crystal; symmetry; case; method; result; lab value
BaBeSiO4; Cm; -; hybrid DFT (HSE06); "lattice constant a 8.808 Å; lattice constant b 5.236 Å; lattice constant c 5.032 Å; density 4.141 g/cm³; mean distance to the nearest neighbour 1.769 Å; β of the conventional cell 124.5 °"; -
Ge2 O6 Zr1; P-31m; -; DFT (r2SCAN); "lattice constant a 4.871 Å; lattice constant c 4.579 Å; density 5.868 g/cm³; mean distance to the nearest neighbour 1.915 Å"; -
GeClBr; C2/m; -; r²SCAN+rVV10; "lattice constant a 12.18 Å; lattice constant b 3.904 Å; lattice constant c 7.424 Å; density 3.595 g/cm³; mean distance to the nearest neighbour 2.461 Å; β of the conventional cell 100.2 °"; -
Hf1 Si1 Ta1; P4/nmm; -; DFT (r2SCAN); "lattice constant a 3.805 Å; lattice constant c 7.339 Å; density 12.12 g/cm³; mean distance to the nearest neighbour 2.718 Å"; -
barium thiosilicate; P21/m; -; DFT (r2SCAN); "lattice constant a 6.679 Å; lattice constant b 6.777 Å; lattice constant c 8.933 Å; density 3.740 g/cm³; mean distance to the nearest neighbour 2.417 Å; β of the conventional cell 108.8 °"; Ba2SiS4 (orthorhombic, Pnma): density 3.93 g/cm³ (X-ray density)
massicot (lead monoxide); -; -1% equibiaxial strain in (100); r²SCAN+rVV10; "lattice constant a 5.963 Å; lattice constant b 5.454 Å; lattice constant c 4.659 Å; density 9.784 g/cm³; mean distance to the nearest neighbour 2.228 Å; shortest distance from O to its first shell of neighbours 2.228 Å"; "PbO (Pbcm): a = 5.489, b = 5.891, c = 4.775 Å (diffraction, on the paper's own axes); unstrained PbO (orthorhombic, Pbcm): density 9.71 g/cm³"
Br6 Hg1 Rb1 Sc1; P312; -; DFT (r2SCAN); "lattice constant a 7.121 Å; lattice constant c 7.568 Å; density 4.049 g/cm³; mean distance to the nearest neighbour 2.770 Å"; -
S2 Sc2 Te1; Immm; +3% equibiaxial strain in (100); DFT (r2SCAN); "lattice constant a 3.859 Å; lattice constant b 5.253 Å; lattice constant c 13.02 Å; density 3.545 g/cm³; mean distance to the nearest neighbour 2.640 Å; shortest distance from S to its first shell of neighbours 2.565 Å"; -
In2Ga3P2As3; Imm2; -; hybrid DFT (HSE06); "lattice constant a 4.058 Å; lattice constant b 4.077 Å; lattice constant c 28.99 Å; density 5.024 g/cm³; mean distance to the nearest neighbour 2.460 Å; shortest distance from Ga to its first shell of neighbours 2.410 Å"; -
Au1 Ca1 Sb1 Sr1; F-43m; -; hybrid DFT (HSE06); "lattice constant a 7.716 Å; density 6.456 g/cm³; mean distance to the nearest neighbour 3.341 Å; shortest distance from Sb to its first shell of neighbours 3.341 Å; longest distance from Sb to its first shell of neighbours 3.341 Å"; -
C3 Ca3 Se1; P-6m2; -; hybrid DFT (HSE06); "lattice constant a 4.084 Å; lattice constant c 9.245 Å; density 2.925 g/cm³; mean distance to the nearest neighbour 2.127 Å; shortest distance from C to its first shell of neighbours 1.326 Å; longest distance from C to its first shell of neighbours 1.326 Å"; -
27R-silicon carbide; R3m; uniaxial strain ∥ [0001]: +2%; DFT (r2SCAN); "lattice constant a 3.074 Å; lattice constant c 69.36 Å; density 3.168 g/cm³; mean distance to the nearest neighbour 1.889 Å; shortest distance from Si to its first shell of neighbours 1.888 Å; longest distance from Si to its first shell of neighbours 1.924 Å"; unstrained SiC (27R, R3m): a = 3.08, c = 68 Å, density 3.21 g/cm³
Ag2 Cd1 Se1 Si1 Te3; Cm; -1.2% equibiaxial strain in (100); hybrid DFT (HSE06); "lattice constant a 8.726 Å; lattice constant b 8.712 Å; lattice constant c 7.515 Å; density 5.705 g/cm³; mean distance to the nearest neighbour 2.525 Å; shortest distance from Si to its first shell of neighbours 2.293 Å"; -
Cs3PS3; R3m; -; hybrid DFT (HSE06); "lattice constant a 11.15 Å; lattice constant c 6.926 Å; density 3.514 g/cm³; mean distance to the nearest neighbour 2.700 Å"; -
Au1 C1 Nb2; R-3m; +1% equibiaxial strain in (10-10); DFT (r2SCAN); "lattice constant a 3.153 Å; lattice constant c 21.00 Å; density 10.78 g/cm³; mean distance to the nearest neighbour 2.364 Å; shortest distance from Nb to its first shell of neighbours 2.169 Å; longest distance from Nb to its first shell of neighbours 2.186 Å"; -
Mn2 Si1 W1; Fm-3m; -; DFT (r2SCAN); "lattice constant a 5.755 Å; density 11.22 g/cm³; mean distance to the nearest neighbour 2.492 Å"; -
zinc telluride; P63mc; P = 1 GPa; hybrid DFT (HSE06); "lattice constant a 4.313 Å; lattice constant c 21.18 Å; density 5.634 g/cm³; mean distance to the nearest neighbour 2.642 Å; shortest distance from Te to its first shell of neighbours 2.641 Å; longest distance from Te to its first shell of neighbours 2.651 Å"; ZnTe (cubic, F-43m) at ambient pressure: density 5.636 g/cm³ (single crystal, 298 K)
Al1 As2 In5 P4; P3m1; +2.4% equibiaxial strain in (0001); hybrid DFT (HSE06); "lattice constant a 4.264 Å; lattice constant c 20.27 Å; density 4.552 g/cm³; mean distance to the nearest neighbour 2.545 Å; shortest distance from As to its first shell of neighbours 2.567 Å; longest distance from As to its first shell of neighbours 2.660 Å"; -
C3 Mo4; R3m; -; DFT-PBEsol; "lattice constant a 2.997 Å; lattice constant c 29.70 Å; density 9.057 g/cm³; mean distance to the nearest neighbour 2.122 Å"; -
HfTiSi2O8; C222; -2.25% uniaxial strain along [010]; DFT (r2SCAN); "lattice constant a 5.203 Å; lattice constant b 9.324 Å; lattice constant c 5.210 Å; density 5.394 g/cm³; mean distance to the nearest neighbour 1.805 Å; shortest distance from Hf to its first shell of neighbours 1.996 Å"; -
CaPdAg4; F-43m; +0.5% biaxial strain in the (111) plane; DFT (r2SCAN); "lattice constant a 7.738 Å; density 8.285 g/cm³; mean distance to the nearest neighbour 2.877 Å; shortest distance from Ca to its first shell of neighbours 3.204 Å; longest distance from Ca to its first shell of neighbours 3.357 Å; strain normal to the (111) plane -0.453 %"; -
As1 Ga1 In4 Sb4; R3m; P = 3 GPa; DFT (r2SCAN); "lattice constant a 4.431 Å; lattice constant c 54.40 Å; density 5.877 g/cm³; mean distance to the nearest neighbour 2.677 Å; shortest distance from As to its first shell of neighbours 2.604 Å; longest distance from As to its first shell of neighbours 2.669 Å"; -
C5 Si3 Ti1 W1; P3m1; -; DFT (r2SCAN); "lattice constant a 3.129 Å; lattice constant c 13.46 Å; density 5.469 g/cm³"; -
Ga2 Hg1 S2 Se2; C2; P = 2 GPa; DFT (r2SCAN); "lattice constant a 7.843 Å; lattice constant b 10.40 Å; lattice constant c 5.565 Å; density 5.691 g/cm³; mean distance to the nearest neighbour 2.352 Å; longest distance from Ga to its first shell of neighbours 2.400 Å"; -